| Formula | Symmetry | Case | Functional | Remark | Heat of formation [eV atom⁻¹] | expt. |
|---|---|---|---|---|---|---|
| Sc$_{6}$Se$_{5}$Zn | C2/m, no. 12 | - | DFT-HSE06 | doubtful: it includes the strain energy of another functional's geometry | -1.54 | - |
| CrFe3Co8 | Cm | - | MACE-MPA-0 (machine-learned potential) | - | 0.05 | - |
| Ge$_{2}$Ir | Fm-3m, no. 225 | - | DFT-PBEsol | - | -0.26 | - |
| Ag$_{3}$Al$_{2}$Au | Amm2, no. 38 | - | WC | doubtful: it includes the strain energy of another functional's geometry | -0.19 | - |
| Au4Ag2Cd3 | C2/m | - | DFT-HSE06 | - | -0.12 | - |
| Ag$_{3}$PdSr$_{2}$Zn$_{4}$ | P-4m2, no. 115 | - | DFT-HSE06 | - | -0.29 | - |
| Mg5Zn | R32 | - | DFT-r2SCAN | - | 0.01 | - |
| Cd$_{6}$MgSeTe$_{6}$ | R3m, no. 160 | - | AM05 | doubtful: it includes the strain energy of another functional's geometry | -0.50 | - |
| NbIrIn | P-62m | - | DFT-HSE06 | doubtful: it includes the strain energy of another functional's geometry | -0.41 | - |
| Y2Cr2CSi2 | C2/m | - | DFT-PBEsol | - | -0.62 | - |
| CuGe$_{4}$La$_{2}$Pt | Amm2, no. 38 | - | DFT-PBEsol | - | -0.82 | - |
| Cd$_{3}$MgSe$_{2}$Te$_{2}$ | Cmm2, no. 35 | - | MACE-MPA-0+D3(BJ) (machine-learned potential) | - | -0.59 | - |
| AlNiW | Cmmm, no. 65 | - | PET-OMat-S (machine-learned potential) | doubtful: it relaxed to a cell whose proportions differ from the given one's by over 8% | -0.15 | - |
| Ag4Au4Al | Cm | - | DFT (LDA) | doubtful: it includes the strain energy of another functional's geometry | -0.11 | - |
| Rh4Ni | R-3m | - | MACE-MPA-0 (machine-learned potential) | - | 0.03 | - |
| LiHTe | Pmc21 | - | DFT-PBEsol | - | -0.39 | - |
| Pd$_{8}$Sn | I4/mmm, no. 139 | - | DFT-r2SCAN | - | -0.25 | - |
| FeNi$_{3}$P$_{2}$ | C2/c, no. 15 | - | DFT (LDA) | doubtful: it includes the strain energy of another functional's geometry | -0.54 | - |
| Fe$_{2}$GePY | I4mm, no. 107 | - | DFT-HSE06 | doubtful: it includes the strain energy of another functional's geometry | -0.32 | - |
| Nb$_{6}$Ni$_{7}$ mu phase | - | - | vdW-DF2 | doubtful: it includes the strain energy of another functional's geometry | -0.15 | - |
| S$_{7}$Sn$_{4}$Te | P3m1, no. 156 | ultrathin sheet, 1L nanosheet | PET-OMat-S+D3(BJ) (machine-learned potential) | - | -0.40 | - |
| ZrVSnSe6 | Cm | - | r2SCAN+D3(BJ) | - | -0.88 | - |
| InTi$_{8}$ | I4/mmm, no. 139 | - | MACE-MPA-0 (machine-learned potential) | - | -0.04 | - |
| AgCd$_{2}$Cu$_{3}$Ge$_{2}$Te$_{8}$ | C2, no. 5 | - | DFT-r2SCAN | - | -0.23 | - |
| cubic N$_{4}$Si$_{3}$ | - | - | DFT (LDA) | doubtful: it includes the strain energy of another functional's geometry | -1.44 | formation enthalpy -776 kJ/mol, or -1.149 eV/atom (powder, oxide melt drop solution calorimetry) |
| Cd$_{3}$Hg$_{3}$MgS$_{7}$ | Cm, no. 8 | - | DFT (LDA) | - | -0.68 | - |
| Pd$_{6}$SnTe$_{2}$ | I4mm, no. 107 | - | DFT-r2SCAN | - | -0.43 | - |
| AgFeO$_{4}$ | I4$_{1}$/a, no. 88 | - | AM05 | doubtful: it includes the strain energy of another functional's geometry | -0.57 | - |
| Ni$_{4}$Sn$_{6}$Y | I-42m, no. 121 | - | DFT-PBEsol | - | -0.36 | - |
| Bi$_{2}$S$_{3}$Sb$_{2}$Se$_{3}$ | Pmc2$_{1}$, no. 26 | - | rVV10 | - | -0.36 | - |
| Cd$_{2}$O$_{4}$Sn | C2/m, no. 12 | - | DFT-r2SCAN | - | -1.46 | - |
| Ba$_{2}$N$_{3}$P | Cmcm, no. 63 | - | PET-OMat-S (machine-learned potential) | - | -0.85 | - |